Computed values

Q: What does rigid-ion Morse (force field) give for SnSi2O6 in C2 (at 3 GPa)?
A: The mean atomic volume is 13 A^3/atom.

Task: estimate the PBEsol result for ordered Ba₀.₅Sr₀.₅HfO₃ in Imm2 (at 20 GPa).
Answer: mean atomic volume 13 A^3/atom

Task: estimate the r2SCAN result for Cs₂SnI₆ double perovskite (ε_biax = -1% in the (001) plane).
Answer: mean atomic volume 46 A^3/atom
When unstrained Cs2SnI6 (Fm-3m) is measured, the volume is 43.67 Å³/atom (293 K, diffraction).

Q: What does PBEsol give for ZnCo₂S₄ (zinc cobalt sulfide) in Fd3̄m (+2% uniaxial strain parallel to [001])?
A: The mean atomic volume is 15 A^3/atom.

Task: estimate the r2SCAN result for HfN in P63/mmc.
Answer: mean atomic volume 12 A^3/atom
Experimentally, HfN (Fm-3m) has a volume of 11.53 Å³/atom (diffraction).

Task: estimate the GFN1-xTB (tight binding) result for zinc-blende InN.
Answer: mean atomic volume 17 A^3/atom
Experimentally, InN (P63mc) has a volume of 15.39 Å³/atom (diffraction).

Task: estimate the PET-MAD-S 1.6 (machine-learned potential) result for ZrTaWSi₆ (zirconium tantalum tungsten silicide) in P2 (+1.5% uniaxial strain parallel to [010]).
Answer: mean atomic volume 15 A^3/atom

Q: What does SevenNet-l3i5 (machine-learned potential) give for Ba₃ZnP₂O in P4/mmm?
A: The mean atomic volume is 31 A^3/atom.

Task: estimate the WC result for HfTaC (hafnium tantalum carbide) in P3m1.
Answer: mean atomic volume 15 A^3/atom

Q: What does WC give for ordered Hf₀.₅Ti₀.₅B₂ in P6/mmm?
A: The mean atomic volume is 9 A^3/atom.

Q: What does PBE give for HgZnO2 in P3m1 (at 10 GPa)?
A: The mean atomic volume is 14 A^3/atom.

Task: estimate the RPBE result for cubic perovskite KNbO₃.
Answer: mean atomic volume 13 A^3/atom
Measurements on KNbO3 (P4mm) find a volume of 12.98 Å³/atom (diffraction).

Q: What does PET-OMat-S (machine-learned potential) give for Zr₂Al intermetallic in I4/mcm?
A: The mean atomic volume is 21 A^3/atom.

Task: estimate the PBEsol result for GeSi2C2Sn in Cm (+0.75% biaxial strain in the (100) plane).
Answer: mean atomic volume 15 A^3/atom

Task: estimate the SevenNet-0 (machine-learned potential) result for GaSn intermetallic in R3̄m (remark: doubtful: it relaxed to a cell whose proportions differ from the given one's by over 8%).
Answer: mean atomic volume 24 A^3/atom

Task: estimate the PBE result for maslovite (PtBiTe) (ε_biax = -0.5% in the (001) plane).
Answer: mean atomic volume 26 A^3/atom

Q: What does PBE+D3(BJ) give for SbVS4 in P63/mmc (spins alternating (0001) planes)?
A: The mean atomic volume is 19 A^3/atom.

Task: estimate the LAK result for CuAu-type In₀.₅Ga₀.₅As.
Answer: mean atomic volume 27 A^3/atom

Task: estimate the PBEsol+D3 result for 2H-SnS₂ (+1% uniaxial strain parallel to [11̄00]).
Answer: mean atomic volume 22 A^3/atom

Q: What does rev-vdW-DF2 give for ordered Sn₀.₅Si₀.₅C in Pmm2?
A: The mean atomic volume is 15 A^3/atom.

Q: What does r2SCAN give for PbHgTe₂ (lead mercury telluride) in R3̄m?
A: The mean atomic volume is 31 A^3/atom.

Q: What does GFN1-xTB (tight binding) give for Ga₃P₂As in C222?
A: The mean atomic volume is 23 A^3/atom.

Q: What does PBE give for PbZnSeTe in P3m1?
A: The mean atomic volume is 35 A^3/atom.

Q: What does PBEsol give for ilmenite-type NaBiO₃?
A: The mean atomic volume is 15 A^3/atom.
Measurements on it find a volume of 14.30 Å³/atom (diffraction).

Task: estimate the PBEsol result for CsGaSeTe in Pmm2.
Answer: mean atomic volume 38 A^3/atom

Task: estimate the GFN1-xTB (tight binding) result for GeC5 in P3m1.
Answer: mean atomic volume 8 A^3/atom

Q: What does PBE give for ordered K₀.₅Li₀.₅TaO₃ in Cmmm?
A: The mean atomic volume is 13 A^3/atom.

Q: What does PBE give for TaHfC₂ (tantalum hafnium carbide) in P6₃mc?
A: The mean atomic volume is 15 A^3/atom.

Q: What does r2SCAN give for Ge₂HfN₄ in Pm?
A: The mean atomic volume is 14 A^3/atom.

Q: What does SevenNet-0 (machine-learned potential) give for RuCu₉Al₂ intermetallic in P3̄m1 (at 5 GPa)?
A: The mean atomic volume is 12 A^3/atom.

Task: estimate the PET-MAD-S 1.6 (machine-learned potential) result for ordered K₀.₅Li₀.₅NbO₃ in C2 (ε_biax = +0.8% in the (001) plane).
Answer: mean atomic volume 14 A^3/atom

Q: What does WC give for alpha-TiO?
A: The mean atomic volume is 11 A^3/atom.
In experiments on TiO (C2/m), the volume is 10.80 Å³/atom (diffraction).